First-principles data

Within PET-MAD-S 1.6 (machine-learned potential), orthorhombic PbGe$_2$S$_2$Se (space group Cmc2$_1$) (remark: without LO-TO splitting) is found to have a top zone-centre optical mode of 287 cm-1.
triclinic ZnPbSn$_2$P$_3$Sb (space group P1) (-0.5% biaxial strain parallel to (100)) was studied in SOGGA11-X, where its calculated minimum direct band gap equals 2.520 eV.
Within TASK, scheelite-type barium tungsten oxide is found to have a calculated band-gap energy of 5.90 eV.
Within PBEsol, CuGaSTe (space group I212121) (remark: without LO-TO splitting) is found to have a top zone-centre optical mode of 296 cm-1.
trigonal magnesium silicon nitride (space group P3m1) was studied in RPA@r2SCAN, where its formation energy from the elements equals -0.95 eV per atom.
trigonal ordered GeSSe$_{0.5}$Te$_{0.5}$ (space group P3m1) was studied in rVV10, where its volume per atom equals 23.4 Å³ per atom.
Within PET-OMat-S (machine-learned potential), rhombohedral NaBa$_2$AgBr$_6$ (space group R3) is found to have a K$_0$ of 16 GPa.
Within HSE12, rhombohedral PdAl (space group R-3m) is found to have a calculated band-gap energy of 0.00 eV.
Within r2SCAN, tetragonal Cs$_2$KOI (space group P4/mmm) (remark: doubtful) is found to have a directionally averaged hole effective mass (harmonic mean) of 1.008 m_e.
AgIn2AsS2 (space group I-4m2) (at 1 GPa) was studied in LDA, where its lowest Γ-point phonon frequency excluding acoustic modes (imaginary reported as negative) equals 33.58 cm-1.
orthorhombic Ta$_2$NbSnS$_8$ (space group Pmm2) was studied in HSE06+D3(BJ), where its near-Fermi-level density of states (DOS, window half-width ≈ 0.4 eV) equals 0.353 states/eV per atom.
rhombohedral MgAgCl$_3$ (space group R-3) (+4.5% equibiaxial strain in (0001), other strain components zero) was studied in PBEsol+D3(BJ), where its ⟨σ$_∥$⟩ (tension positive) equals 4.487 GPa.
Pb2CdS3 (space group Immm) (+4.5% biaxial strain in the (001) plane) was studied in PBEsol, where its lowest Γ-point phonon frequency excluding acoustic modes (imaginary reported as negative) equals -88.59 cm-1.
Within HSE06+BSE, orthorhombic perovskite potassium niobium oxide (-2.4% biaxial strain parallel to (001)) is found to have a binding energy E$_b$ of the lowest-energy direct exciton of 0.420 eV and a n$_{BSE}$(589 nm) of 2.319. Measurements on unstrained KNbO3 (Amm2) find a refractive index of 2.33 (at 633 nm).
Within MACE-MPA-0 (machine-learned potential), tetragonal trinickel silicide (space group I4/mmm) is found to have a relative energy E$_{rel}$ (reference: Pm-3m structure) of 24.95 meV per atom.
hexagonal Li$_3$Sr$_3$P$_2$Sb (space group P-62m) was studied in PBEsol, where its lowest Γ-point phonon frequency excluding acoustic modes (imaginary reported as negative) equals 95.65 cm-1.
Within SG4, orthorhombic CoNi$_2$Cu$_3$Zn$_3$Al$_3$ (space group Cmm2) is found to have a calculated band-gap energy of 0.00 eV.
Y3Sc2InN6 (space group C2/m) (+3.6% uniaxial strain along [010]) was studied in PBEsol, where its lowest Γ-point phonon frequency excluding acoustic modes (imaginary reported as negative) equals -165.5 cm-1.
monoclinic Al$_2$Ga$_2$GeO$_8$ (space group C2/m) was studied in SevenNet-l3i5 (machine-learned potential), where its formation energy from the elements equals -2.24 eV per atom.
trigonal SnSi$_6$C (space group P3m1) (5 GPa) was studied in GFN1-xTB (tight binding), where its near-Fermi-level density of states (DOS, window half-width ≈ 0.2 eV) equals 0.514 states/eV per atom.
Within PBEsol, monoclinic Pt$_5$In (space group P2/m) is found to have a volume per atom of 15.6 Å³ per atom.
Within PET-OMAD-S (machine-learned potential), tetragonal Cd$_2$La$_2$Sb$_2$N (space group I4/mmm) is found to have a lowest Γ-point phonon frequency excluding acoustic modes (imaginary reported as negative) of 55.03 cm-1.
Within LDA, A15 Mo$_3$Pt (space group Pm-3n) is found to have a volume per atom of 15.0 Å³ per atom. In the lab, it shows a volume of 15.50 Å³/atom (diffraction).
orthorhombic Rb$_2$PdS$_2$ (space group Immm) (at the lattice parameters of K$_2$PdS$_2$) was studied in PBEsol, where its lowest Γ-point phonon frequency excluding acoustic modes (imaginary reported as negative) equals 67.31 cm-1, its ε$_∞$ (isotropic average) equals 5.941 and its static refractive index n(0) averaged over directions equals 2.438.
Within PBEsol, orthorhombic PbCdSn$_2$Se$_4$ (space group Pmmm) is found to have a formation energy from the elements of -0.47 eV per atom.
tetragonal ordered CdS$_{0.5}$Se$_{0.25}$Te$_{0.25}$ (space group I-4) was studied in r2SCAN, where its formation energy from the elements equals -0.73 eV per atom.
Within LDA, orthorhombic Cu$_2$SiSe$_3$ (space group Imm2) is found to have a volume per atom of 20.0 Å³ per atom.
Ti2Cu3 (space group C2/m) was studied in PBEsol (remark: without LO-TO splitting), where its top zone-centre optical mode equals 297 cm-1.
Within GW (G0W0 from r2SCAN), orthorhombic RbTlAu$_2$I$_4$ (space group I222) is found to have a calculated band-gap energy of 4.41 eV.
trigonal In$_2$GaAl$_3$As$_6$ (space group P31m) was studied in GW (G0W0 from PBEsol), where its calculated band-gap energy equals 1.41 eV.
tetragonal Hf$_2$Ti$_2$O (space group P4/mmm) was studied in rSCAN, where its near-Fermi-level density of states (DOS, window half-width ≈ 0.2 eV) equals 0.712 states/eV per atom.
Within PET-OMat-S (machine-learned potential), rhombohedral Ta$_2$IrCo$_3$ (space group R-3m) is found to have an elastic modulus C$_{44}$ of 122.7 GPa, a Poisson's ratio (Voigt–Reuss–Hill average) of 0.288, a polycrystalline longitudinal elastic wave velocity v$_l$ of 5.205 km s⁻¹, a v$_t$ (polycrystal) of 2.840 km s⁻¹ and a Debye temperature from elastic constants of 395.8 K.